Simulation summary

DFT (LDA) predicts that Ag2CuSn (P-6m2, hexagonal) (pressure: 8 GPa) has a density of states within about 0.2 eV of the Fermi level of 0.292 states/eV per atom.
DFT-PBE predicts that Ti (Fm-3m) (-0.8% uniaxial strain along [110]) has a density of states within about 0.2 eV of the Fermi level of 1.725 states/eV per atom, a mean Fermi velocity of 3.386 10⁵ m/s, an energy relative to the unstrained cell of 0.505 meV/atom and a uniaxial stress, positive in tension of -0.852 GPa.
GLLB-SC gives a 2D sheet of W3S4Se2 a calculated band gap of 2.51 eV.
DFT-PBEsol gives HfTiO4 (Pmn21, orthorhombic) (uniaxially strained by +3% along [010], zero transverse strain) an energy relative to the unstrained cell of 8.522 meV/atom and a uniaxial stress, positive in tension of 5.218 GPa.
optB88-vdW gives InScAsCl (R3m, rhombohedral) a hole mass (harmonic mean over directions) of 1.246 m_e.
DFT-PBE gives ScHf4N5 (I4/m, tetragonal) (-3% [110] uniaxial strain) a density of states within about 0.2 eV of the Fermi level of 0.267 states/eV per atom, an energy relative to the unstrained cell of 15.21 meV/atom and a uniaxial stress, positive in tension of -14.24 GPa.
DFT-PBEsol predicts that NbWAl10 (P312, trigonal) (+1.5% biaxial strain in (0001), no Poisson relaxation) has an energy relative to the unstrained cell of 6.102 meV/atom and a mean in-plane stress, positive in tension of 3.971 GPa.
r²SCAN+D4 predicts that RbLiClBr (R3m, rhombohedral) has a calculated band gap of 4.99 eV.
PBE+D3(BJ) gives WMoS2Se2 (P-6m2) (+3.6% biaxial strain in the (0001) plane) an energy relative to the unstrained cell of 35.96 meV/atom and a mean in-plane stress, positive in tension of 8.043 GPa.
DFT-PBE gives InAlSb2 (P-4m2, tetragonal) (-2.25% isotropic strain within the (001) plane) a lowest optical phonon at the zone centre (negative if imaginary) of 58.11 cm⁻¹.
DFT-PBEsol predicts that Pt2Ni2GeSi3 (Pm) (-2% uniaxial strain along [100]) has a longest distance from Pt to its first shell of neighbours of 2.871 Å and a mean transverse strain of 0.704 %.
MACE-MPA-0+D3(BJ) (machine-learned potential) predicts that zinc-blende HgS (remark: without LO-TO splitting) has a highest zone-center phonon frequency of 169 cm⁻¹. In experiments on HgS (F-43m), the highest zone-centre phonon is 177 cm⁻¹ (film, optical spectra).
PBE+D3(BJ) gives WNb3S7Se (P3m1) (+1% biaxial strain in the (0001) plane) an energy relative to the unstrained cell of 2.454 meV/atom and a mean in-plane stress, positive in tension of 2.337 GPa.
DFT-PBEsol predicts that GaVO4 (Pmc21, orthorhombic) has a hole mass (harmonic mean over directions) of 2.569 m_e.
PW91 predicts that Sc3YIn2Ga3N9 (P31m, trigonal) has a calculated smallest direct gap of 2.064 eV.
DFT-r2SCAN predicts that a 2D sheet of TaNbMo2Se8 has a density of states within about 0.2 eV of the Fermi level of 0.489 states/eV per atom.
PBE+D3(BJ) predicts that Cd2ZnCl6 (P-3m1, trigonal) has a formation energy of -1.18 eV per atom.
DFT-PBE gives LuCr2Co2B (Cmm2) a net magnetic moment of 0.02 μB per atom.
PET-OMAD-S (machine-learned potential) gives Pb2GaSbO6 (P4/mmm) (+2% biaxial strain in the (100) plane, other dimensions held) an energy relative to the unstrained cell of 10.38 meV/atom and a mean in-plane stress, positive in tension of 6.235 GPa.
r²SCAN+D3(BJ) gives ZrCl4 (P2/c, monoclinic) (pressure: 6 GPa) a volume of 22.2 Å³ per atom. Measurements on ZrCl4 (Pa-3) at ambient pressure find a volume of 27.48 Å³/atom (diffraction).
DFT-PBE predicts that Ta2NbN3 (P-6, hexagonal) (remark: doubtful: it includes the strain energy of another functional's geometry) has a formation energy of -1.18 eV per atom.
PET-OMAD-S (machine-learned potential) predicts that hexagonal Na3P (P63/mmc, hexagonal) has an elastic constant C44 of 11.10 GPa, a Poisson's ratio (Hill average) of 0.252, a longitudinal speed of sound in a polycrystal of 4.960 km/s, a transverse speed of sound in a polycrystal of 2.857 km/s and an elastic Debye temperature of 331.3 K.
PET-OMAD-S (machine-learned potential) predicts that SrCl2 (Pnnm, orthorhombic) has a volume of 32.5 Å³ per atom. When SrCl2 (Fm-3m) is measured, the volume is 28.23 Å³/atom (diffraction).
LAK predicts that PbHfO3 (Pm-3m, cubic) (at the lattice parameters of PbTiO3) has a mean electron effective mass of 0.28 electron masses.
rev-vdW-DF2 predicts that Cr2SSe (P4mm, tetragonal) has a density of 5.092 g/cm³, a mean distance to the nearest neighbour of 2.331 Å, a lattice constant a of 3.459 Å, a lattice constant c of 5.862 Å and a mean distance from the Cr site to its 8 nearest neighbours of 2.403 Å.
DFT-r2SCAN predicts that Cs4Au6S5 (P31m) (at 1 GPa) has a change in volume of -6.115 %.
DFT-PBE predicts that Fe3CoPt4 (C2/m, monoclinic) (-0.5% [001] uniaxial strain) has a longest distance from Pt to its first shell of neighbours of 2.733 Å and a mean transverse strain of 0.145 %.
RPBE+SOC predicts that CaBe2Ge2-type SrPt2As2 (+1.5% [100] uniaxial strain) (remark: doubtful: the k-mesh, or the interpolation on it, may be too coarse) has a density of states within about 0.2 eV of the Fermi level of 0.565 states/eV per atom.
DFT-PBEsol gives Sc2GaAlN4 (I4/mmm, tetragonal) a formation energy of -1.34 eV per atom.
DFT (LDA) predicts that LiInO2 (P4/nmm, tetragonal) (-1.5% isotropic strain within the (001) plane) has a volume of 11.0 Å³ per atom.
DFT-PBE gives CdIn2Se4 (I-42m, tetragonal) (pressure: 3 GPa) a lattice constant a of 5.754 Å, a lattice constant c of 11.63 Å, a density of 5.676 g/cm³, a mean distance to the nearest neighbour of 2.617 Å, a shortest distance from In to its first shell of neighbours of 2.610 Å and a longest distance from In to its first shell of neighbours of 2.610 Å. Experimentally, CdIn2Se4 (P-42m) at ambient pressure has a density of 5.54 g/cm³ (direct experimental density, not x-ray).
r²SCAN0 gives LaSc2AlN4 (P2/m, monoclinic) a calculated smallest direct gap of 2.276 eV.